Simulation summary

At the GGA-PBEsol level, defect chalcopyrite zinc indium selenide ((001) plane strained biaxially by -1%) shows a volume of 27 Å³/atom. Measurements on unstrained ZnIn2Se4 (I-4) find a volume of 26.60 Å³/atom (diffraction). According to GGA-PBEsol, tantalum tetratelluride in #124 has a volume of 29 Å³/atom. Experiment gives TaTe4 (P4cc) a volume of 28.89 Å³/atom (diffraction). According to GGA-PBE, PdNi5Sn2 in #25 has a volume of 14 Å³/atom. According to PET-OMAD-S (machine-learned potential), GeSiS2Se2 in #1 (ordered P1 structure with 58% unlike-atom pairs) has a volume of 24 Å³/atom. At the GGA-PBE level, Sr5Si3 in #140 ((001) plane strained biaxially by +0.5%) shows a volume of 33 Å³/atom. When unstrained Sr5Si3 (I4/mcm) is measured, the volume is 32.17 Å³/atom (298 K, diffraction). At the GGA-PBEsol level, Sr2ZrTiO6 in #225 ((111) plane strained biaxially by +2%) shows a volume of 13 Å³/atom. At the GGA-PBEsol level, Ba6In2NF in #225 (uniaxial [001] strain of -3.6%) shows a volume of 33 Å³/atom. According to DFT-LDA, Ge4S2SeTe in Pm has a volume of 21 Å³/atom. At the DFT-LDA level, Ta2W in #69 (uniaxial [100] strain of +0.75%) shows a volume of 16 Å³/atom. At the GGA-PBEsol level, B3Al2NP4 in #8 shows a volume of 15 Å³/atom. At the PW91 level, In3GaAs3Sb in #38 shows a volume of 30 Å³/atom. At the rev-vdW-DF2 level, GaB5N4As2 in P3m1 shows a volume of 11 Å³/atom. According to r2SCAN+D3(BJ), LiMgCl2 in #123 (pressure: 10 GPa) has a volume of 17 Å³/atom. At the GGA-PBE level, La2AgZnSb4 in #115 shows a volume of 27 Å³/atom. According to MACE-MPA-0 (machine-learned potential), Ag2CoAl in #156 (pressure: 2.5 GPa) has a volume of 15 Å³/atom. According to rev-vdW-DF2, CuSnO2 in P4mm (+1.5% biaxial strain in the (001) plane) has a volume of 16 Å³/atom.